DFT results

Experiment gives HfGeTe4 (Cmc21) an optical gap of 0.6 eV (assuming an indirect gap, at room temperature, from a Tauc plot of absorption). According to HSE06, HfGeTe4 (Cmc2_1) has a calculated band gap Eg of 0.70 eV.
According to r2SCAN, CuGaSeS (I2_12_12_1) has a shear elastic modulus of 35 GPa and a Young's modulus (Y) of 92 GPa.
According to Boltzmann equation in r2SCAN+rVV10, Be2SiS4 (P2_1) (temperature: 300) has an isotropic average of the lattice thermal conductivity tensor at 300 K (Boltzmann transport, r2SCAN meta-GGA) of 14.53 W m-1 K-1, a smallest principal value of the lattice thermal conductivity tensor at 300 K from r²SCAN with van der Waals interactions of 8.92 W m-1 K-1, a κ_lat anisotropy (most conductive over least conductive direction) at T = 300 K in r2SCAN with a dispersion correction of 2.3, a mean relative phonon linewidth at 300 K (dispersion-corrected r2SCAN) of 0.4 % and a fraction of the phonon thermal conductivity carried by interband tunneling at 300 K (r2SCAN BTE) of 2.13 %.
According to r2SCAN+rVV10, BeInAsTe (R3m) has a shear elastic modulus of 32 GPa and a Young's modulus (Y) of 81 GPa.
At the PBE0 level, SrIF5 (Cm) shows a high-frequency dielectric constant of 2.65, a frequency of the softest optical mode at the Brillouin-zone center of 42 cm-1 and a highest zone-centre vibrational frequency including the LO shift of 561 cm-1.
At the PBEsol, Reuss's bound at 300 K level, Ca2Al3O6 (I-43m) shows a Reuss-averaged bulk modulus at 300 K (PBEsol) of 46.8 GPa.
According to r2SCAN, NaBaAg (Cmcm) has a formation energy from the elements of -0.17 eV/atom.
According to r2SCAN+rVV10, TiOsP (P-62m) has a shear elastic modulus of 108 GPa and a Young's modulus (Y) of 284 GPa.
According to AMSET without the carriers' screening of phonons (r2SCAN's bands fitted to HSE06's, with spin-orbit coupling), Cd2ZnAs6 (F222) (temperature: 900, bands: hse06, carriers: holes, doping: 19) has a μh (AMSET, 900 K) of 13 cm² V⁻¹ s⁻¹, a second-best-axis μp at 900 K computed with AMSET of 11 cm² V⁻¹ s⁻¹, a polar optical phonon (POP) fraction of intrinsic hole scattering at 900 K of 97 %, a polar optical phonon scattering rate of holes in the pure crystal at 900 K of 141.6 per ps, a hole drift mobility μ computed using AMSET at a carrier density of 10¹⁹ cm⁻³ and 900 K of 13 cm² V⁻¹ s⁻¹ and a σ (p = 10¹⁹ cm⁻³, 900 K, AMSET) of 20 S/cm.
In experiments on PtS2 (hexagonal, P-3m1), the density is 7.66 g/cm³ (powder). At the HSE06 level, platinum disulfide (Fd-3m) shows a calculated minimum direct band gap of 2.22 eV, a D_calc of 6.93 g cm⁻³ and a decomposition energy (negative if stable) of 8 meV/atom.
At the r2SCAN level, the (0 2 1) face of Gd2Mn2Ni5Cu3 (Cmcm) shows a surface energy of 1.70 J/m².
At the HSE06+D3 level, Sn9W4Se4S19 (P3) shows a net magnetic moment μ of 0.00 μ_B/atom.
According to HSE06, arsenopyrite-type RuAsS has a net magnetic moment μ of 0.00 μ_B/atom.
According to r2SCAN, Zn2NCl (Pna2_1) has a high-frequency dielectric constant of 4.34, a frequency of the softest optical mode at the Brillouin-zone center of -8 cm-1 and a highest zone-centre vibrational frequency including the LO shift of 765 cm-1.
At the r2SCAN level, Tl6UO12 (R-3) shows a D_calc of 10.18 g cm⁻³, a decomposition energy (negative if stable) of 5 meV/atom and an atomization energy per atom of 4.03 eV/atom.
At the r2SCAN+rVV10 level, Zn3InPS3 (R3m) (temperature: 300) shows a c-axis phonon thermal conductivity κph at T = 300 K (Boltzmann transport equation, r²SCAN meta-GGA) of 18.74 W m-1 K-1.
At the r2SCAN level, the (116) surface of SrCu2Ga8 (I4/mmm) shows a surface energy of 0.92 J/m².
At the r2SCAN level, Li3BC2 (Cm) shows a polarization contrast in reflectance at 633 nm of 81 points.
At the r2SCAN+rVV10 level, Hg3W4Mo2Se12 (C2/m) shows a D_calc of 9.00 g cm⁻³, a decomposition energy (negative if stable) of 13 meV/atom and an atomization energy per atom of 4.35 eV/atom.
According to r2SCAN, the (1 0 4) face of MnNi4Be3 (P4/mmm) has a WF of 5.06 eV.
In the lab, BeP2 (phase not stated) shows a density of 2.49 g/cm³. At the r2SCAN level, BeP2 (C2/c) shows a D_calc of 2.49 g cm⁻³, a decomposition energy (negative if stable) of -217 meV/atom and an atomization energy per atom of 3.92 eV/atom.
At the r2SCAN level, scheelite-type zirconium germanate (temperature: 300) shows a phonon thermal conductivity κph in the direction where it is highest, from the Boltzmann equation with r2SCAN at 300 K of 15.14 W m-1 K-1, a lattice contribution to the thermal conductivity at 300 K (directional average, single isotope per element, r2SCAN + BTE) of 13.57 W m-1 K-1, a 4ph scattering rate Γ_4ph normalised by the total rate for heat-carrying modes at 300 K (BTE with r2SCAN force constants) of 2.0 %, a phonon mean free path at which the normalized cumulative κL reaches 0.5 (BTE with r2SCAN, T = 300 K) of 33.6 nm, a r2SCAN-BTE κl ∥ a at 300 K of 15.14 W m-1 K-1 and a lattice contribution to the thermal conductivity along b at 300 K (Boltzmann transport, r2SCAN meta-GGA) of 15.14 W m-1 K-1.
According to r2SCAN, sodium lutetium fluoride (P4/nbm) has a net magnetic moment μ of 0.00 μ_B/atom.
At the HSE06 with spin-orbit coupling level, β-As2Te3 (R-3m) shows a SOC-included electronic gap at the HSE06 level of 0.22 eV and a signed inversion gap at the HSE06 level (positive if normal, negative if inverted) of 0.25 eV.
At the r2SCAN level, Ti3C2Se (P-3m1) shows a net magnetic moment μ of 0.00 μ_B/atom.
According to PBEsol, TaNb2MoS2 (P4mm) has a net magnetic moment μ of 0.00 μ_B/atom.
At the r2SCAN level, K2TaSbO6 (R3) shows a bulk modulus B of 79 GPa.
When CaBi4Ti4O15 (Cmc21) is measured, the static permittivity is 139 (bismuth layer-structured, m=4, ceramic, 298 K). According to HSE06, CaBi4Ti4O15 (Cmc21) has a static k value of 67.8.
As measured, BeSe (F-43m) has a band gap of 4.3 eV (adamantine, 300 K). At the G0W0 with the Wannier-Mott model (from r2SCAN) level, B3 beryllium selenide (remark: estimated for the indirect exciton, with the direct one at 5.99 eV, and with the binding by the Wannier-Mott model) shows a calculated G0W0+BSE optical gap of 4.21 eV.
According to a learned potential, harmonic, on a structure that the potential relaxed and DFT didn't, Sr3LaO4 (Pm-3m) has a lowest zone-center optical phonon frequency (MLIP, imaginary shown as negative) of 127 cm-1, a highest zone-centre mode wavenumber from an ML force field neglecting LO/TO splitting of 341 cm-1, a lowest phonon frequency at cell-doubling wavevectors from a machine-learning potential (negative if imaginary) of 88 cm-1, a MLIP minimum phonon frequency ω_min (negative if imaginary, otherwise 0) of 0 cm-1, a phonon ω_max (MLIP) of 395 cm-1 and a ⟨ωph⟩ (ML potential) of 226 cm-1.
According to r2SCAN, MgBeSi2As4 (I-4) has a D_calc of 3.82 g cm⁻³, a decomposition energy (negative if stable) of 47 meV/atom and an atomization energy per atom of 3.60 eV/atom.
According to Boltzmann equation in the hybrid HSE06, IrPS (P213) (temperature: 300) has a HSE06-BTE ⟨κl⟩ at 300 K of 69.74 W m-1 K-1, a lattice thermal conductivity along the least conductive direction at 300 K (BTE, HSE06) of 69.74 W m-1 K-1, a HSE06 Boltzmann-transport lattice thermal conductivity anisotropy (highest/lowest direction) at 300 K of 1.00, a mean frequency-normalised phonon linewidth at 300 K from HSE06 Boltzmann transport of 0.13 % and a κC/(κP + κC) at 300 K (phonon BTE, HSE06) of 0.08 %.